{"formula": "Ni2Mo3O8", "sg": "P63mc", "measured": "band gap = 1.7 eV (polar hexagonal A2Mo3O8 (kamiokite type), single crystal, optical transmittance)", "xc": "r2SCAN", "calculated widest gap in the density of states around E_F [eV]": 1.209, "calculated energy separation between the highest filled and lowest empty states [eV]": 1.209}
{"formula": "InGa2As3", "sg": "C2221", "case": "Cd substituting for Ga (Cd_Ga) (site 1 of 2), on 1 of 8 sublattice sites", "xc": "r2SCAN", "calculated widest gap in the density of states around E_F [eV]": 0.406, "calculated energy separation between the highest filled and lowest empty states [eV]": 0.000}
{"formula": "ordered ZnS0.125Se0.875", "sg": "P3m1", "case": "neutral missing Zn atom (v_Zn) (site 3 of 8), supercell size: 48 atoms", "xc": "HSE06", "remark": "doubtful: the moment doesn't fit the electron count, so bands are partly filled on this k-mesh", "calculated widest gap in the density of states around E_F [eV]": 1.733, "calculated energy separation between the highest filled and lowest empty states [eV]": 0.000, "net μ_spin per cell [μ_B]": 0.502, "max. atomic spin moment m_s [μ_B]": 0.095}
{"formula": "beta-Li3TaO4", "case": "Ge substituting for Ta (Ge_Ta), on 1 of 4 sublattice sites", "measured": "undoped Li3TaO4 (C2/c): smallest direct gap = 4.85 eV (diffuse reflectance)", "xc": "GW (G0W0 from r2SCAN)", "calculated widest gap in the density of states around E_F [eV]": 3.578, "calculated energy separation between the highest filled and lowest empty states [eV]": 2.607}
{"formula": "Ca2MnSbO6", "sg": "C2/m", "xc": "HSE06", "remark": "not the ground state", "calculated widest gap in the density of states around E_F [eV]": 2.583, "calculated energy separation between the highest filled and lowest empty states [eV]": 2.583, "max. atomic spin moment m_s [μ_B]": 3.486}
{"formula": "2H-SiC", "sg": "P63mc", "case": "Re substituting for Si, 1 in 36", "measured": "undoped SiC (2H, P63mc): band gap = 3.33 eV (indirect)", "xc": "r2SCAN", "calculated widest gap in the density of states around E_F [eV]": 1.006, "calculated energy separation between the highest filled and lowest empty states [eV]": 0.000}
{"formula": "MgCdHgS3", "sg": "Cm", "case": "Al substituting for Hg (Al_Hg) (site 2 of 2), on 1 of 4 sublattice sites", "xc": "optB88-vdW", "calculated widest gap in the density of states around E_F [eV]": 1.033, "calculated energy separation between the highest filled and lowest empty states [eV]": 0.000}
{"formula": "GeSi5", "sg": "P63mc", "case": "neutral missing Si atom (v_Si) (site 3 of 5), supercell size: 48 atoms", "xc": "LDA", "remark": "doubtful: the cell, or its vacuum, may be too small for this result", "calculated widest gap in the density of states around E_F [eV]": 0.235, "calculated energy separation between the highest filled and lowest empty states [eV]": 0.235}